First-principles data

Crystal  Symmetry  System  Theory  Remark  Maximum zone-center phonon frequency (no LO-TO splitting) [cm-1]  experiment
rhombohedral Ba3Sb2O8  R-3m  lattice fixed to that of Ba3As2O8  GGA-PBEsol  without LO-TO splitting  796  -
ScTaO4  Cmmm  -  DFT-LDA  without LO-TO splitting  832  -
rhombohedral Sc3InS6  R3  -  DFT-LDA  without LO-TO splitting  355  -
tetragonal RuPb2  I4/mcm  at 1.5 gigapascals  r²SCAN  without LO-TO splitting  179  -
tetragonal MgCu2Ga  P4/mmm  -  HISS  without LO-TO splitting  293  -
cubic NbMo  Fd-3m  -  HSE03  without LO-TO splitting  264  -
SnSi5  P2/m  -  GFN1-xTB (tight binding)  without LO-TO splitting  487  -
tetragonal LaOsGe3  I4mm  -  GGA-PBEsol  without LO-TO splitting  274  -
rhombohedral InAl4N4As  R3m  -  GGA-PBEsol  without LO-TO splitting  747  -
orthorhombic KCaBr3  Cmcm  -2.25% (001) biaxial strain  PET-OMat-S (machine-learned potential)  without LO-TO splitting  210  -
trigonal GeSi6C  P3m1  +1% (0001) biaxial strain  HSE  without LO-TO splitting  658  -
hexagonal GaS  -  strained +2.4% in shear between [1-100] and [0001]  r2SCAN+D3(BJ)  without LO-TO splitting  367  unstrained GaS (layered hexagonal, P63/mmc): highest zone-centre phonon 359 cm⁻¹ (Raman spectroscopy)